{"compound": "MnGaB", "space_group": "Cmmm", "method": "r²SCAN", "bulk modulus B_0 [GPa]": 123}
{"compound": "Ba3Mn2RuO9", "space_group": "R3m", "method": "r2SCAN+U", "volume [Å3/atom]": 13.4}
{"compound": "rock-salt CaO", "space_group": "Fm-3m, No. 225", "method": "r²SCAN", "mass density [g/cc]": 3.39, "decomposition energy ΔE_d (compound minus competing phases) [meV per atom]": -968, "atomisation energy per atom [eV per atom]": 5.68, "experiment": "density 3.25 g/cm³ (298 K), cohesive energy 1062 kJ/mol, or 5.503 eV per atom (standard enthalpy of atomization)"}
{"compound": "rhombohedral Th3N4", "space_group": "R-3m, No. 166", "method": "r2SCANh", "formation energy [eV per atom]": -1.87, "experiment": "formation enthalpy -1315 kJ/mol (298.15 K, National Bureau of Standards evaluation of thermochemical measurements)"}
{"compound": "h-InYO3", "system": "(11-20) slab", "method": "r²SCAN", "IP [eV]": 5.95}
{"compound": "D03 GaFe3", "system": "(110) slab", "method": "GGA-PBEsol", "electron work function [eV]": 4.84}
{"compound": "rhombohedral Be15Ni2Ta2", "space_group": "R-3m, No. 166", "method": "r²SCAN", "magnetic moment [μ_B/atom]": 0.00}
{"compound": "rhombohedral Ga4Co5Mn", "space_group": "R-3m, No. 166", "method": "r²SCAN", "volume [Å3/atom]": 11.7}